## tetragonal AlO4Ta (P-4m2, No. 115), P = 3 GPa
RPBE results
calculated band gap E_g: 3.23 eV

## LiNi6P4 (P-6m2)
WC results
DOS near E_F (about ±0.4 eV): 0.525 states/eV per atom

## monoclinic Ni2PdRuSi4 (Pm, No. 6)
BLYP results
DOS near E_F (about ±0.2 eV): 0.346 states/eV per atom

## InAlZnO4 (R3m), +2% biaxial strain in the (0001) plane, other dimensions held
LDA results
remark: doubtful
direction-averaged hole mass m_h (harmonic mean): 2.078 m_0

## cubic MgO4Ti2 (Fd-3m, No. 227), (001)-plane biaxial strain: -1.6%
PET-OMat-S (machine-learned potential) results
strain energy: 3.551 meV per atom
average in-plane stress (tensile positive): -3.178 GPa

## MgGeN2 (P-6m2)
WC results
remark: doubtful: it includes the strain energy of another functional's geometry
formation energy per atom: -0.39 eV atom⁻¹

## monoclinic O9TeW2 (Cm, No. 8)
r2SCAN results
remark: doubtful: it includes the strain energy of another functional's geometry
formation energy per atom: -1.82 eV atom⁻¹

## rutile O2Ti (P4_2/mnm, No. 136), under +1.5% shear between [100] and [001]
mBJ results
direction-averaged hole mass m_h (harmonic mean): 2.561 m_0
experimental value: unstrained O2Ti (anatase, I41/amd): hole mass 0.8 m_e (298 K)

## hexagonal CuHgNa (P-6m2, No. 187)
SevenNet-0 (machine-learned potential) results
lowest ω_opt(Γ) (< 0 if imaginary): 43.36 cm⁻¹

## cubic FeNi6Pt (Fm-3m, No. 225)
PET-OMat-S (machine-learned potential) results
average volume per atom: 11.6 Å³ per atom

## MgZr2N3Cl (P4/mmm)
PBEsol results
average volume per atom: 13.5 Å³ per atom

## tetragonal Ag2InSb (P4/mmm, No. 123)
PBEsol results
formation energy per atom: 0.08 eV atom⁻¹

## As4Br3P3, two-dimensional crystal, uniaxial strain of +2.4% parallel to the shortest primitive vector, no Poisson relaxation
PBEsol results
remark: doubtful
electron affinity: 4.74 eV

## orthorhombic Cl4MnNa2 (Pbam, No. 55)
PBE results
average volume per atom: 23.2 Å³ per atom
experimental value: volume 22.66 Å³/atom (diffraction)

## Te2W, two-dimensional crystal
PBEsol results
in-plane ⟨Y_2D⟩: 96.84 N/m

## rhombohedral N2SiZn (R3m, No. 160), uniaxial [11-20] strain of -2.25%
PBEsol results
remark: without LO-TO splitting
highest Γ-point phonon frequency: 1007 cm⁻¹

## Ga4Se3S (P3m1), +2% uniaxial strain along [1-100]
PBE+D3(BJ) results
average electron effective mass: 0.12 m_0

## rhombohedral AlN5Sc4 (R-3m, No. 166), (0001)-plane biaxial strain: +1%
PBE results
average volume per atom: 11.1 Å³ per atom

## body-centered tetragonal In, P = 2 GPa
RPBE results
average volume per atom: 26.8 Å³ per atom
experimental value: In (I4/mmm) at ambient pressure: volume 26.02 Å³/atom (diffraction)

## rhombohedral BeS2Zn (R3m, No. 160), (0001)-plane biaxial strain: +3%, cell clamped out of plane
PBE+U results
direction-averaged hole mass m_h (harmonic mean): 0.487 m_0
strain energy: 16.33 meV per atom
average in-plane stress (tensile positive): 4.969 GPa

## orthorhombic N5Sc4Y (Immm, No. 71), under +3% shear between [100] and [010]
PET-OMAD-S (machine-learned potential) results
strain energy: 4.987 meV per atom
shear stress σ_s: 4.479 GPa

## cubic CoSiTi2 (F-43m, No. 216)
r2SCAN results
magnetic moment per atom: 0.75 μB per atom

## monoclinic Cl2HfP2Sn (Pm, No. 6)
MACE-MPA-0 (machine-learned potential) results
remark: doubtful: it includes the strain energy of another functional's geometry
formation energy per atom: -0.73 eV atom⁻¹

## tetragonal CS2Ti2 (I4/mmm, No. 139)
LDA results
DOS near E_F (about ±0.2 eV): 0.338 states/eV per atom

## HfSi4C5 (P3m1)
GFN1-xTB (tight binding) results
average volume per atom: 12.3 Å³ per atom

## monoclinic AlNbO4, uniaxial [100] strain of +0.5%
PBE results
maximum first-shell bond length around aluminum: 1.990 Å
mean ε_trans: -0.144 %

## monoclinic GeIrNi3Si3 (Pm, No. 6)
SevenNet-l3i5 (machine-learned potential) results
average volume per atom: 13.2 Å³ per atom

## tetragonal Al2PtRh (P4/mmm, No. 123), (001)-plane biaxial strain: -0.75%
PET-MAD-S 1.6 (machine-learned potential) results
average volume per atom: 13.8 Å³ per atom

## trigonal AlB2GaN4 (P3m1, No. 156), (0001)-plane biaxial strain: -0.75%
MACE-MPA-0 (machine-learned potential) results
average volume per atom: 8.3 Å³ per atom

## cubic CoO3Sr, FM
MS2 results
average volume per atom: 10.9 Å³ per atom
experimental value: CoO3Sr (Pm-3m): volume 11.23 Å³/atom (diffraction)

## fluorite-type CoSi2
revPBE results
C44: 81.53 GPa
experimental value: C44 84 GPa (single crystal, 298 K, ultrasonic)

## monoclinic CuInO8W2 (C2/c, No. 15), (001)-plane biaxial strain: +0.5%
PET-OMAD-S (machine-learned potential) results
average volume per atom: 11.6 Å³ per atom
experimental value: unstrained CuInO8W2 (C2/c): volume 11.68 Å³/atom (diffraction)